Simulation summary

DFT-PBEsol gives rhombohedral lutetium scandium aluminum oxide (Lu<sub>2</sub>ScAlO<sub>6</sub>) [R3, No. 146] a formation energy of -3.41 eV/atom.

SevenNet-0 (machine-learned potential) predicts that rhombohedral scandium indium gallium oxide (ScIn<sub>2</sub>GaO<sub>6</sub>) [R3, No. 146] has a formation energy of -2.12 eV/atom.

DFT-PBEsol predicts that orthorhombic GeS<sub>2</sub> [Fdd2, No. 43] has a formation energy of -0.35 eV/atom. When GeS2 (P21/c) is measured, the formation enthalpy is -125 kJ/mol (at 298 K, by fluorine bomb calorimetry).

DFT-PBEsol gives rhombohedral ordered Sn<sub>0.5</sub>Si<sub>0.2</sub>Ge<sub>0.3</sub> [R3m, No. 160] a formation energy of 0.13 eV/atom.

PET-OMAD-S (machine-learned potential) gives CsKGe2I6 [R3m] a formation energy of -0.94 eV/atom.

DFT-PBE predicts that cubic CoTi intermetallic [Pm-3m, No. 221] (remark: doubtful: it includes the strain energy of another functional's geometry) has a formation energy of -0.37 eV/atom. Experiment gives CoTi (Pm-3m) a formation enthalpy of -82.6 kJ/mol (298 K, direct synthesis calorimetry).

MACE-MPA-0 (machine-learned potential) gives Zr2PtNiSn2 [R3m] a formation energy of -0.84 eV/atom.

MACE-MPA-0 (machine-learned potential) predicts that vacancy-ordered double perovskite Rb<sub>2</sub>SnBr<sub>6</sub> has a formation energy of -1.38 eV/atom.